{"formula": "SrPbO2", "sg": "Pmc21", "xc": "rVV10", "mean electron mass [electron masses]": 0.26}
{"formula": "Zr2Cd", "sg": "I4/mmm", "xc": "PBEsol", "lowest optical phonon at the zone centre (negative if imaginary) [cm⁻¹]": 101.0, "resistivity from phonons at 300 K (in the basal plane) [μΩ cm]": 26.90, "resistivity from phonons at 300 K (along c) [μΩ cm]": 29.52, "electron-phonon coupling constant λ": 0.431, "electrons' mean free path at 300 K [nm]": 5.486}
{"formula": "AgCo7", "sg": "P4/mmm", "xc": "r2SCAN+rVV10", "calculated band gap [eV]": 0.00}
{"formula": "PtGeTe", "sg": "P213", "xc": "r²SCAN", "energy of formation [eV per atom]": -0.48}
{"formula": "BaCdOPo", "sg": "P63mc", "case": "+0.75% biaxial strain in the (10-10) plane", "xc": "TASK", "calculated band gap [eV]": 2.03}
{"formula": "Mg6HfO8", "sg": "Fm-3m", "xc": "HLE16", "calculated smallest direct gap [eV]": 5.611}
{"formula": "Pb3BeN2O", "sg": "P4/mmm", "xc": "PBEsol", "energy of formation [eV per atom]": -0.04}
{"formula": "Mn2GaSi", "sg": "Immm", "xc": "HSE06", "net moment [μB per atom]": 2.00}
{"formula": "laitakarite (Bi4Se3)", "sg": "R-3m", "xc": "r2SCAN+rVV10", "remark": "without LO-TO splitting", "top optical phonon [cm⁻¹]": 167}
{"formula": "L12 TaRh3", "xc": "HISS+SOC", "calculated band gap [eV]": 0.00}
{"formula": "Li2ZnBr4 (lithium tetrabromozincate)", "sg": "I-4", "xc": "LDA", "mean electron mass [electron masses]": 0.35}
{"formula": "KMg4Sb3", "sg": "P4/mmm", "xc": "MS0", "hole mass (harmonic mean over directions) [m_e]": 0.496}
{"formula": "InAs (indium monoarsenide)", "sg": "P42/mnm", "experimental value": "InAs (F-43m): volume = 27.79 Å³/atom (diffraction)", "xc": "PBEsol", "volume [Å³ per atom]": 29.8}
{"formula": "CsYSe2", "sg": "R-3m", "xc": "r2SCAN-L", "volume [Å³ per atom]": 32.3}
{"formula": "Zn3GaAlSe6", "sg": "R3m", "xc": "LDA", "energy of formation [eV per atom]": -0.64}
{"formula": "TaNb2Au3", "sg": "P4/mmm", "xc": "r²SCAN", "resistivity from phonons at 300 K (in the basal plane) [μΩ cm]": 12.30, "resistivity from phonons at 300 K (along c) [μΩ cm]": 22.81, "electron-phonon coupling constant λ": 0.516, "electrons' mean free path at 300 K [nm]": 6.184}